| Formula | Symmetry | System | Theory | Remark | Result | experiment |
|---|---|---|---|---|---|---|
| ordered Sn₀.₅Ge₀.₂Si₀.₃ | Imm2 | - | HSE06 | - | formation energy 0.13 eV per atom | - |
| 2H-silicon carbide | P6₃mc | +3% shear strain between [1-100] and [11-20] | r2SCAN | - | energy relative to the unstrained cell 6.194 meV/atom; shear stress 6.398 GPa | - |
| Hf₂TiS₅Se | Cm | - | HSE06 | - | calculated band gap 1.19 eV | - |
| Y₂RuSi | P4/mmm | on the lattice of Y2RuAl | r2SCAN | - | calculated band gap 0.00 eV | - |
| tetragonal zircon bismuth vanadate | - | -0.8% uniaxial strain along [100] | PBEsol | without LO-TO splitting | highest zone-center phonon frequency 865 cm⁻¹ | unstrained BiVO4 (I41/amd): highest zone-centre phonon = 858 cm⁻¹ (Raman) |
| Y₂Ni₂Ga | Immm | - | r2SCAN+rVV10 | - | volume 18.1 Å³ per atom | - |
| Sr2Li2HfSe5 | C2/m | -1% biaxial strain in the (001) plane | HSE06 | - | lattice constant a 13.62 Å; lattice constant b 4.013 Å; lattice constant c 10.23 Å; density 5.230 g/cm³; mean distance to the nearest neighbour 2.653 Å; shortest distance from Sr to its first shell of neighbours 3.063 Å | - |
| Zr3IrCu2Zn3 | P-62m | - | r2SCAN | - | formation energy -0.38 eV per atom | - |
| Ti₃RuAg₄ | P4/mmm | on the lattice of Ti3RuPd4 | r2SCAN | - | mean distance to the nearest neighbour 2.683 Å; mean distance from the Ag site to its 14 nearest neighbours 2.885 Å | - |
| CsAg3Se2 | P-3m1 | - | LDA (VWN) | - | mean electron effective mass 0.42 electron masses | - |
| ordered Hf₀.₅Zr₀.₅RuSb | P4̄m2 | - | PBEsol+DMFT | - | largest lasting moment of a d shell in the paramagnet 0.124 μB; largest instantaneous moment of a d shell 1.445 μB; mass enhancement of the quasiparticles 1.073 | - |
| ScPdNiIn | F4̄3m | - | optPBE-vdW | - | density of states within about 0.2 eV of the Fermi level 0.583 states/eV per atom; mean Fermi velocity 5.398 10⁵ m/s; shear modulus (Hill average) 39.48 GPa; Young's modulus (Hill average) 106.4 GPa; elastic constant C11 145.2 GPa; elastic constant C12 101.5 GPa | - |
| Pb₅SnS₅Se | P3m1 | +2.4% biaxial strain in the (0001) plane | PET-MAD-S 1.6 (machine-learned potential) | without LO-TO splitting | highest zone-center phonon frequency 237 cm⁻¹ | - |
| lead scandium niobate | P4/mmm | - | PBEsol | - | volume 13.3 Å³ per atom | - |
| Sr2Ca2Bi2S | I4/mmm | -4.5% uniaxial strain along [001] | GW (G0W0@HSE06) | - | calculated smallest direct gap 1.229 eV | - |
| NaIrSe2 | R-3m | - | PBEsol | - | formation energy -0.57 eV per atom | - |